Within SevenNet-0 (machine-learned potential), Pb2Zr2SrBa3O12 (I4mm) is found to have a min. optical phonon freq. at Γ (imag. as negative) of -129.4 cm⁻¹.

Within PBEsol, tetragonal perovskite TiBaO3 is found to have a calculated energy gap of 1.8 eV. Measurements on TiBaO3 (P4mm) find a band gap of 3.23 eV.

defect chalcopyrite Al2ZnSe4 (-3% uniaxial deformation along [001]) was studied in r2SCAN, where its V/N equals 24 Å³ per atom. Experiment gives unstrained Al2ZnSe4 (I-4) a volume of 23.58 Å³/atom (diffraction).

Within optB88-vdW, Pt3TeSe5 (Cm) (-0.8% (010) biaxial strain) is found to have a calculated energy gap of 0.0 eV.